Within r2SCAN+rVV10, CuSbS (Pnma) is found to have a density of 5.44 g/cm3, an energy relative to competing phases of 49 meV/atom and an E_coh per atom of 3.53 eV per atom.
Ba(ClO3)2 (No. 43) was studied in DFT-r2SCAN, where its density equals 3.31 g/cm3, its energy relative to competing phases equals 131 meV/atom and its E_coh per atom equals 3.28 eV per atom.
Within diffusion Monte Carlo on cohesion (with LDA's fixed nodes), Ca5Al2Si3O14 (No. 15) is found to have a diffusion Monte Carlo cohesive energy of 6.13 eV per atom.
BiMnVO5 (P-1) was studied in PBEsol+DMFT at 600 K, paramagnetic, where its largest DMFT instantaneous local moment m_inst along the spin quantisation axis equals 4.83 Bohr magnetons, its maximum single-axis long-lived local moment of the paramagnetic phase from DMFT equals 4.81 Bohr magnetons and its calculated energy gap of the paramagnetic state from dynamical mean-field theory equals 2.66 eV. In experiments on it, the band gap is 1.8 eV (powder, diffuse reflectance).
Within DFT-HSE06, Cu3TaTe4 (P-43m) is found to have a calculated energy band gap of 1.7 eV.
CrB-type ScGa was studied in DFT-r2SCAN (remark: the magnetic order is undecided), where its maximum local magnetic moment equals 0.10 Bohr magnetons, its μ0M equals 0.05 T, its modulus of the electron spin polarization P(EF) equals 23 % and its ferromagnetic stabilization energy relative to the lowest competing magnetic order equals 2 meV per magnetic atom.
NaCaIrH6 (No. 216) was studied in DFT-r2SCAN, where its B0 equals 47 GPa.
Ga4SnSb2Te (No. 121) (light: sun, lifetime: 1, gap: HSE06, bands: semilocal, shift: 0.08) was studied in HSE06, with r2SCAN's spin-orbit correction and a shift set by hand (remark: with an input set by hand), where its calculated cell absorber Eg equals 0.55 eV.